Computed values

Measurements on GaSe (P63/mmc) find a volume of 24.13 Å³/atom (diffraction). When γ-gallium monoselenide is calculated with rev-vdW-DF2, the volume is 25 Å³/atom.

When Li2BaBiP (I4mm) is calculated with DFT-PBEsol, the volume is 24 Å³/atom.

When ScAlO3 (Pnma) is measured, the volume is 9.30 Å³/atom (283 K, diffraction). When monoclinic scandium orthoaluminate (ScAlO3) (P2_1/m) is calculated with DFT (LDA), the volume is 11 Å³/atom.

We ran MACE-MPA-0+D3(BJ) (machine-learned potential) on SiH3Br (Cmc21) and found that its volume is 17 Å³/atom.

As measured, unstrained PdO (P42/mmc) has a volume of 12.23 Å³/atom (diffraction). When tetragonal PdO (P42/mmc) (+2% uniaxial strain along [001]) is calculated with DFT (r2SCAN), the volume is 13 Å³/atom.

We ran DFT (LDA) on tetragonal PdRhAs (P4/nmm) and found that its volume is 15 Å³/atom.

We ran DFT-PBEsol on orthorhombic Ni2LaAs2 (Fmmm) and found that its volume is 17 Å³/atom.

When Mo2Sn3Ge (Fmm2) is calculated with DFT-PBEsol, the volume is 19 Å³/atom.

When orthorhombic SnV (Cmmm) is calculated with PET-MAD-S 1.6 (machine-learned potential), the volume is 20 Å³/atom.

When monoclinic ordered Bi2Te2Se0.5S0.5 (P2/m) is calculated with r2SCAN+D3(BJ), the volume is 32 Å³/atom.

We ran DFT-PBEsol on MgZrCo4 (F-43m) and found that its volume is 13 Å³/atom.

We ran rev-vdW-DF2 on monoclinic ordered CaGeTe0.5Se1.5 (Pm) and found that its volume is 26 Å³/atom.

We ran r2SCAN+D3(BJ) on TeBiBr (P3m1) and found that its volume is 35 Å³/atom.

When HfTiRuZn (I4/mmm) is calculated with PET-MAD-S 1.6 (machine-learned potential), the volume is 16 Å³/atom.

When tetragonal Ru3Zr2Hf (P4/mmm) (under uniaxial strain of -3% in the [001] direction) is calculated with hybrid DFT (HSE06), the volume is 17 Å³/atom.

We ran vdW-DF3-opt2 on orthorhombic MgCaSrAsSb (Cmc2_1) and found that its volume is 29 Å³/atom.

We ran DFT (r2SCAN) on cubic ReV3 (Fm-3m) and found that its volume is 13 Å³/atom.

When KTaO3 (Pm-3m) is measured, the volume is 12.69 Å³/atom (298 K, diffraction). When cubic potassium metatantalate (KTaO3) (Pm-3m) is calculated with DFT (r2SCAN), the volume is 13 Å³/atom.

We ran PET-OMat-S (machine-learned potential) on Ta5VC6 (P-3m1) and found that its volume is 11 Å³/atom.

Experiment gives NiAsSe (P213) a volume of 16.66 Å³/atom (diffraction). When orthorhombic NiAsSe (Pmn2_1) is calculated with DFT (r2SCAN), the volume is 17 Å³/atom.

When tetragonal Al4Co3Pt (P4/mmm) is calculated with DFT (r2SCAN), the volume is 12 Å³/atom.

When orthorhombic Pt5Mn (Cmmm) is calculated with PET-OMat-S (machine-learned potential), the volume is 15 Å³/atom.

When tetragonal NbTi2Si2 (P4/mbm) is calculated with rev-vdW-DF2, the volume is 15 Å³/atom.

When tetragonal CdPt2Sc (I-4m2) is calculated with HISS, the volume is 17 Å³/atom.

When tetragonal Au4Pt5 (I4/mmm) is calculated with hybrid DFT (HSE06), the volume is 16 Å³/atom.

We ran r2SCAN+SOC on Pt2Zn2Ge (P-3m1) and found that its volume is 16 Å³/atom.

We ran hybrid DFT (HSE06) on tetragonal ZnAgCuSiTe4 (I-4) and found that its volume is 28 Å³/atom.

When monoclinic ordered AlSiAs0.5P0.5 (Cm) is calculated with r2SCAN+D3(BJ), the volume is 21 Å³/atom.

We ran hybrid DFT (HSE06) on Ta2TiMoSi4 (Pmm2) and found that its volume is 15 Å³/atom.

When Al3B4N7 (R3m) (at 2.5 GPa) is calculated with DFT-PBEsol, the volume is 8 Å³/atom.

When cubic Y3ZnN (Pm-3m) is calculated with DFT (r2SCAN), the volume is 22 Å³/atom.

We ran SevenNet-l3i5 (machine-learned potential) on rhombohedral GaVF6 (R-3) (ε_biax = +0.75% in the (0001) plane) and found that its volume is 13 Å³/atom.